As measured, Zn3As2 (P42/nmc) has a volume of 20.33 Å³/atom (diffraction). Within PET-OMATPES (a learned potential that was trained on r2SCAN), at its own relaxed structure and not DFT's, Zn3As2 (space group P4_2/nmc) is found to have a volume of 20 Å³/atom. RbFeMo2O8 (space group P-3m1) was studied in optB88-vdW, where its theoretical least direct gap equals 1.13 eV. In experiments on GaP (F-43m), the bulk modulus is 87.4 GPa (zincblende, EXAFS). cubic GaP (at the r²SCAN equilibrium geometry) was studied in RPA, where its bulk modulus equals 92 GPa. In the lab, Mn3O4 (I41/amd) shows a formation enthalpy of -1387 kJ/mol (298 K). hausmannite (Mn3O4) was studied in BLYP, where its energy of formation equals -1.8 eV/atom. monazite-type LaVO4 was studied in vdW-DF2, where its energy of formation equals -3.4 eV/atom. L21 Ru2HfSn was studied in HSE06+D3, where its theoretical least direct gap equals 0.42 eV. K2ZnSn2Se6 (space group P4/ncc) was studied in r2SCAN0, where its theoretical least direct gap equals 3.61 eV. Measurements on AgGaO2 (R-3m) find a = 2.989, c = 18.523 Å (3-layer polytype, powder XRD). Within BLYP, α-AgGaO2 (space group R-3m) is found to have a lattice constant a of 3.078 Å and a lattice constant c of 18.975 Å.